DFT results

* rhombohedral tantalum boride TaB3 (R-3m): DFT-LDA calculated band gap 0.00 eV
* Cr2NbWN4 (P3m1): DFT (PBEsol) volume 10.9 Å³ per atom
* orthorhombic Ca2PdPtAu2Al4 (Amm2): mTASK density of states within about 0.2 eV of the Fermi level 0.415 states/eV per atom
* TiPdGe (F-43m): r2SCAN meta-GGA transverse speed of sound in a polycrystal 2.756 km/s, elastic Debye temperature 355.9 K
* trigonal potassium zinc cobalt hydride KZnCoH6 (P312): r2SCAN meta-GGA hole mass (harmonic mean over directions) 1.946 m_e
* trigonal iron cobalt silicide FeCoSi (P3m1), +1% (11-20) biaxial strain: MGGAC magnetic moment 1.00 μB per atom
* tetragonal manganese iron cobalt phosphide Mn2FeCoP4 (I-4): DFT (PBEsol) magnetic moment 0.26 μB per atom
* tetragonal Bi2O2Te (I4/mmm): HSE06 hybrid DFT calculated smallest direct gap 1.734 eV
* cubic Te (Pm-3m), under an applied pressure of 1.5 GPa: DFT (PBEsol) volume 30.5 Å³ per atom; vs measured: Te (P3121) at ambient pressure: volume 34.00 Å³/atom (diffraction)
* Pt2Sn (P63/mmc): r2SCAN meta-GGA volume 17.1 Å³ per atom
* monoclinic C3H5AuClN (P2_1/m): MACE-MPA-0+D3(BJ) (machine-learned potential) (remark: doubtful: it relaxed to a cell whose proportions differ from the given one's by over 8%) bulk modulus 15 GPa
* CS2 (Cmce), +1.5% biaxial strain in the (010) plane: rVV10 volume 24.9 Å³ per atom
* rhombohedral Ga4BP5 (R3m), under an applied pressure of 9 GPa: r2SCAN meta-GGA (remark: doubtful) electron effective mass 0.26 electron masses
* monoclinic barium strontium calcium sulfide Ba2SrCaS4 (P2/m): r2SCAN meta-GGA transverse speed of sound in a polycrystal 2.836 km/s, elastic Debye temperature 304.5 K
* TiSnPtTe6 (Cm): HSE06 hybrid DFT calculated band gap 0.43 eV
* orthorhombic titanium cobalt boride TiCo2B4 (Immm): PET-OMat-S (machine-learned potential) bulk modulus 269 GPa
* monoclinic tin selenide SnSe2 (C2/c): LMBJ calculated band gap 0.64 eV; vs measured: SnSe2 (1T layered hexagonal (trigonal), P-3m1): band gap 1.21 eV (77.6 K, scanning tunneling spectroscopy)
* trigonal LaMnSbO6 (P312): r2SCAN meta-GGA magnetic moment 0.33 μB per atom
* cubic bismuth telluride BiTe (Fm-3m): r2SCAN meta-GGA formation energy -0.05 eV per atom; vs measured: BiTe (P-3m1): formation enthalpy -34 kJ/mol (298 K, EMF of concentration cells)
* trigonal scandium titanium lead nitride ScTiPbN (P-3m1): HSE06 hybrid DFT elastic constant C33 236.6 GPa, elastic constant C44 64.86 GPa, Poisson's ratio (Hill average) 0.238, longitudinal speed of sound in a polycrystal 5.332 km/s, transverse speed of sound in a polycrystal 3.128 km/s, elastic Debye temperature 408.6 K
* cubic zirconium boride ZrB12 (Fm-3m): r2SCAN meta-GGA lowest optical phonon at the zone centre (negative if imaginary) 195.8 cm⁻¹
* monoclinic Na2VS2F (C2/m): HSE06 hybrid DFT largest spin moment on one atom 1.821 μB
* tetragonal U-Ru-Ga compound URuGa5 (P4/mmm), applied [110]–[001] shear of +2.4%: DFT (PBEsol) (remark: not the ground state) magnetic moment 0.22 μB per atom
* tetragonal Zr-Pt compound ZrPt7 (I4/mmm): MACE-MPA-0 (machine-learned potential) volume 16.1 Å³ per atom
* CuAl2-type Cr2B: WC volume 9.2 Å³ per atom; vs measured: volume 9.67 Å³/atom (diffraction)
* cubic Pu-Ni compound PuNi3 (Pm-3m): HSE12s calculated band gap 0.00 eV
* cubic lithium oxide LiO (F-43m): MACE-MPA-0 (machine-learned potential) energy relative to the P63/mmc structure 510.9 meV/atom
* rhombohedral Co-Pt-Pd compound CoPt2Pd3 (R32): SevenNet-0 (machine-learned potential) lowest optical phonon at the zone centre (negative if imaginary) 66.54 cm⁻¹
* tetragonal Co-Cu-Al compound CoCuAl2 (P4/mmm): DFT (PBEsol) density of states within about 0.2 eV of the Fermi level 0.439 states/eV per atom, mean Fermi velocity 4.996 10⁵ m/s, spin polarisation near the Fermi level 2.61 %, largest spin moment on one atom 0.382 μB
* cubic iron indium nitride Fe7InN2 (Fm-3m), (001) plane strained biaxially by +1.5%, remaining dimensions unchanged: DFT (PBEsol) mean distance to the nearest neighbour 2.051 Å, shortest distance from In to its first shell of neighbours 2.679 Å, longest distance from In to its first shell of neighbours 2.699 Å
* monoclinic Cr-Au compound Cr3Au7 (C2/m): DFT (PBEsol) (remark: not the ground state) calculated band gap 0.00 eV
* hexagonal U-Fe-Al compound U2Fe3Al (P6_3/mmc): DFT (PBEsol) (remark: doubtful) calculated band gap 0.00 eV